When RhCo2 (C2/m) is calculated with LDA, the magnetic moment is 1.03 μB/atom.

When Mn6PtNi5 (P2/m, #10) ((010) in-plane biaxial strain of -3.6%) is calculated with PBEsol, the magnetic moment is 2.18 μB/atom.

When MgAg2NiF7 (Imma) is calculated with PBE+U, the magnetic moment is 0.00 μB/atom.

We ran PBEsol on Fe9PtPdNi (Amm2, #38) (-4.5% biaxial strain in (100), no Poisson relaxation) and found that its magnetic moment is 1.42 μB/atom.

We ran PBE on CaPbRu2O6 (I-42m, #121) and found that its magnetic moment is 0.34 μB/atom.

We ran r2SCAN on Nb2CuCo (P4/mmm, #123) and found that its magnetic moment is 0.00 μB/atom.

We ran PBEsol on BaLaCo2O6 (P4/mmm, #123) ((001) in-plane biaxial strain of +2%) (remark: doubtful) and found that its magnetic moment is 0.43 μB/atom. Experiment gives unstrained Ba0.5La0.5CoO3 (P4/mmm) a saturation moment per atom of 0.3 μB (5 K, SQUID magnetometry).

We ran HSE03 on Mn2SeTe (P-4m2) (remark: not the ground state) and found that its magnetic moment is 2.50 μB/atom.